CuPSe in Pbcn, No. 60
functional: r2SCAN
volume: 19 Å³ per atom

La11YRu36Si23C in Amm2
functional: r2SCAN
volume: 16 Å³ per atom

delafossite copper scandium oxide in R-3m, No. 166
functional: HSE06
volume: 13 Å³ per atom
lab value: volume 12.75 Å³/atom (diffraction)

CoNi2Rh2IrPt4 in P4mm, No. 99
functional: PBEsol
volume: 13 Å³ per atom

Ac4PoTe5 in P21/c, No. 14
functional: r2SCAN+rVV10
volume: 38 Å³ per atom

PbCu11Zn6AlGe5Se24 in P1, No. 1
functional: HSE06
volume: 23 Å³ per atom

Sr7Mg4Cd13As16 in P-3m1
functional: r2SCAN+rVV10
volume: 25 Å³ per atom

ZnGe2Te in P-3m1
functional: r2SCAN
volume: 26 Å³ per atom

LuAgSe2 in Pnma, No. 62
functional: HSE06
volume: 25 Å³ per atom

ordered NaSn0.75Ge0.25P in P3m1, No. 156
functional: r2SCAN+rVV10
volume: 24 Å³ per atom

NaBaH3 in Pnma
functional: r2SCAN
volume: 16 Å³ per atom

CuVO3 in R3c
functional: r2SCANh
volume: 10 Å³ per atom

GdAlO3 perovskite in Pnma
functional: HSE06
volume: 10 Å³ per atom
lab value: volume 10.38 Å³/atom (295 K, diffraction)

Y3Ni11 in Fm-3m, No. 225
functional: r2SCAN
volume: 14 Å³ per atom

CsNi3In5 in P6/mmm, No. 191
functional: r2SCAN+rVV10
volume: 25 Å³ per atom

Ti4Ge2C3 in R-3m, No. 166
functional: r2SCAN
volume: 13 Å³ per atom

Os4Ir5 in I4/mmm, No. 139
functional: r2SCAN
volume: 14 Å³ per atom

Ta2W2As in I4/mmm, No. 139
functional: r2SCAN
volume: 16 Å³ per atom

PtGaGe in F-43m, No. 216
functional: r2SCAN
volume: 18 Å³ per atom

Heusler Ni2TiIn
functional: r2SCAN
volume: 14 Å³ per atom

BiZr8Te15 in Pm
functional: r2SCAN
volume: 32 Å³ per atom

Tl3Al5O12 in Ia-3d
functional: r2SCAN
volume: 11 Å³ per atom

Ti3BO in Pmn21, No. 31
functional: PBEsol
volume: 11 Å³ per atom

Nb11Mo6ReO48 in P1, No. 1
functional: HSE06
volume: 14 Å³ per atom

LiY7Si8 in Pmmn, No. 59
functional: r2SCAN
volume: 21 Å³ per atom

Ta4Rh9Pt7 in Pmm2, No. 25
functional: r2SCAN
volume: 15 Å³ per atom

NiGa4 in I4/mmm
functional: r2SCAN
volume: 17 Å³ per atom

CsNaLa2Th5Sb8 in P2/m, No. 10
functional: r2SCAN+rVV10
volume: 34 Å³ per atom

CsHfAsSe in P21/m, No. 11
functional: r2SCAN
volume: 29 Å³ per atom

RaAg2SnS4 in I222, No. 23
functional: r2SCAN
volume: 26 Å³ per atom

alpha-trilithium nitride
functional: r2SCAN
volume: 11 Å³ per atom
lab value: volume 11.36 Å³/atom (diffraction)

CuP15 in P21/c, no spin
functional: r2SCAN
volume: 22 Å³ per atom